Calculated properties

CaMg(O2)2 in C2; HSE06; computed band gap 5.0 eV
tsumoite (BiTe); r2SCAN+D4; volume 35 Å³ per atom [measured: volume = 33.89 Å³/atom (diffraction)]
AlTaO4 in I41/a, (001) surface; r2SCAN; surface energy 0.8 J/m²
SiC in Aem2; r2SCAN; electrons' distance to the next band at their edge 0.59 eV; holes' least distance to the next band, among the states near their edge 0.01 eV; hole mass in the lightest direction 0.74 mₑ; hole mass in the heaviest direction 1.35 mₑ; distance from the holes' edge to the other spin's 0.00 eV; holes' distance to the next band at their edge 0.25 eV [measured: SiC (4H, P63mc): hole mass = 1 m_e (density-of-states)]
Sr2(CN2)F2 in Cmce; HSE06; computed band gap 5.2 eV
Ba18Y11Mo6SbO54 in P-1; r2SCAN (remark: the magnetic order is undecided); largest atomic moment 0.37 μB; magnetisation 0.00 T
Pb3Sc4O12 in R3; r2SCAN; volume 12 Å³ per atom
TiNb3WOsB4(2 1 0) slab in Pm; r2SCAN; surface energy 3.0 J/m²
NbVO5(0 0 1) slab in P4/n; r2SCAN; surface energy 0.3 J/m²
LiCuO2 in Pmmn; r2SCAN+U+rVV10; net moment 0.0 μB per atom
Sr8Ti7O20(O2)2 in Aea2; r2SCAN+U; shear modulus 79 GPa; Young's modulus 200 GPa
LaPdGa6(1 1 2) slab in P4/mmm; r2SCAN; work function 4.3 eV